Simulation summary

When pyrite FeS2 (Pa-3) is calculated with DFT (r2SCAN), the calculated band gap is 0.9 eV.
When Rb3TlCl4 (P4/mmm) is calculated with r²SCAN+rVV10, the atomic volume is 29 Å³/atom.
We ran r²SCAN+rVV10 on monoclinic CsI3Tl (Cm, monoclinic) and found that its atomic volume is 47 Å³/atom.
We ran DFT (r2SCAN) on In3O3(BO3) (R3) and found that its net magnetic moment μ is 0.0 Bohr magnetons per atom.
When B2 SrCd is calculated with DFT (r2SCAN), the atomic volume is 33 Å³/atom. In experiments on it, the volume is 32.07 Å³/atom (diffraction).
When PbNb$_2$CF$_2$ (P$\bar{3}$m1) (wavelength: 633, thickness: 10) is calculated with DFT-PBEsol, the smallest principal plasma frequency ħω_p is 0.14 eV, the spectral width of the transparent region above the lowest plasmon frequency is 0.00 eV, the reflectance R at λ = 633 nm is 64 %, the −ε$_1$/ε$_2$ at 633 nm is 0.51, the CIE 1976 lightness (L*) is 80 and the a* (redness/greenness) is 4.
When rhombohedral ZnIn$_2$S$_4$ (R3m) is calculated with optB86b-vdW, the net magnetic moment μ is 0.0 Bohr magnetons per atom.
We ran DFT (r2SCAN) on TaNb4Te4 (I4/m) and found that its net magnetic moment μ is 0.0 Bohr magnetons per atom.
When cation-ordered rock salt Li$_3$NbO$_4$ is calculated with r²SCAN+rVV10, the E$_f$ is -2.7 eV/atom.
We ran DFT (r2SCAN) on LaHoZn$_2$ (Fm$\bar{3}$m) and found that its E$_f$ is -0.3 eV/atom.
We ran vdW-DF3-opt2 on PClO$_3$ (P2$_1$) and found that its ρ is 2.47 g/cm³.
When Li$_2$CuBr$_2$Cl (P3m1) is calculated with r²SCAN+rVV10, the atomic volume is 22 Å³/atom.
We ran DFT (r2SCAN) on Ti5Rh4Cd7 (P4/mmm) (remark: the magnetic order is undecided) and found that its net magnetic moment μ is 0.0 Bohr magnetons per atom.
We ran DFT-PBEsol on KAuZn$_2$ (R$\bar{3}$m) and found that its phonon-limited electrical resistivity at 300 K in the lowest-resistivity direction is 10.78 μΩ-cm, its resistivity anisotropy ρ$_{max}$/ρ$_{min}$ is 10.42, its phonon-limited electrical resistivity at 77 K from the Ziman formula is 3.49 μΩ-cm, its relative temperature coefficient of the electron-phonon resistivity, d(ln ρ)/dT, at 300 K is 0.34 % per K, its Drude relaxation time at 300 K is 9.8 fs and its plasma frequency (PBEsol) is 5.68 eV.
When TaVOs (P3m1) is calculated with anisotropic Eliashberg theory in PBEsol, the anisotropic Eliashberg T$_c$ is 0.0 K.
We ran DFT (r2SCAN) on Cs$_3$Hg$_6$Sn$_4$F$_{23}$ (C2/m) and found that its net magnetic moment μ is 0.0 Bohr magnetons per atom.
We ran PET-MAD, Reuss's bound at 300 K, on a structure that the potential relaxed and DFT didn't on ThAs (Fm$\bar{3}$m) and found that its MLFF Reuss bound on the bulk modulus at T = 300 K is 94.7 GPa. When ThAs (Fm-3m) is measured, the bulk modulus is 118 GPa (high-pressure X-ray diffraction).
When Pd$_2$TeCl$_2$ (Ibam) is calculated with DFT (r2SCAN), the clamped-ion dielectric permittivity ε(∞) is 8.70.
When Au$_2$Be (I4/mmm) is calculated with DFT (r2SCAN), the atomic volume is 14 Å³/atom.
We ran DFT (r2SCAN) on SrYS$_2$ (Fd$\bar{3}$m) and found that its intermediate principal plasma energy normalized to the largest is 1, its avg. imaginary dielectric constant from band-to-band transitions (800–2500 nm) is 4.9, its mean absorption cross section per unit volume of a small sphere in water at wavelengths from 700 to 1350 nm is 37.9 μm² per μm³ and its mean absorption cross section per unit volume of a small sphere in water at wavelengths from 400 to 700 nm is 16.2 μm² per μm³.
We ran r²SCAN+rVV10 on Mg$_5$Hg$_4$Sb (P4/mmm) and found that its atomic volume is 21 Å³/atom.
We ran GW (G0W0 from r²SCAN) on RbNb(PO$_4$)$_2$ (R$\bar{3}$) and found that its calculated band gap is 5.7 eV.
We ran DFT (r2SCAN) on ScIr$_2$P$_2$ (P$\bar{3}$m1) and found that its E$_f$ is -1.0 eV/atom.
When RbCdScSe3 (Cmcm) is calculated with r²SCAN+rVV10, the atomic volume is 28 Å³/atom.
We ran hybrid DFT (HSE06) on Tl$_2$Cu$_2$ZrS$_4$ (C2/m) and found that its calculated minimum direct band gap is 1.06 eV.
When NaSrLaBr$_6$ (P3) is calculated with G0W0 from r²SCAN, before the exciton, the calculated G0W0 band gap without excitonic effects is 6.70 eV.
When Ca$_2$Sn$_5$Sb (P4/mmm) (compare: mixture) is calculated with DFT-PBEsol, the PBEsol equilibrium volume is 25.88 Å³/atom and the formation energy calculated with the PBEsol functional is -0.447 eV/atom.
We ran strained cells' stresses (r²SCAN) on ZnAl$_2$As$_4$ (Pna2$_1$) (temperature: 300, bands: hse06, carriers: holes, doping: 19) and found that its longitudinal elastic constant c$_l$ (input to AMSET) is 114 GPa.
We ran DFT (r2SCAN) on LaAcAl$_2$O$_6$ (Pmma) and found that its atomic volume is 11 Å³/atom.
When Mg2Zn3SeS4 (I-4m2) is calculated with AMSET (r²SCAN's bands fitted to HSE06's, with spin-orbit coupling), the Fröhlich scattering fraction for holes in the impurity-free crystal at 300 K is 83 %.
We ran PBEsol, with HSE06's band energies on CsMgH$_3$ (R$\bar{3}$m) (carriers: holes) and found that its hole mobility μ$_h$ along the most favorable axis, calculated with full matrix elements is 39 cm²/(V s), its ab-plane hole mobility μ$_h$ for tetragonal, trigonal or hexagonal symmetry is 18 cm²/(V s), its hole mobility μ$_h$ along the tetragonal, trigonal or hexagonal c axis is 39 cm²/(V s), its weighted hole mobility μ(m*$_{DOS}$/m$_e$)^(3/2) is 140 cm²/(V s), its hole transport relaxation time τ$_h$ is 17 fs and its p-type Seebeck coefficient magnitude predicted by that model for 10¹⁸ carriers/cm³ is 590 uV/K.
We ran PBEsol, quasi-harmonic to first order on D023 HfAl3 (I4/mmm) and found that its PBEsol coefficient of linear thermal expansion (CLTE) at 300 K, averaged over the three axes is 10.7 ×10⁻⁶ K⁻¹, its DFT-PBEsol average linear TEC in the range 300–1000 K is 11.6 ×10⁻⁶ K⁻¹ and its average Grüneisen parameter at 300 K (PBEsol) is 1.57.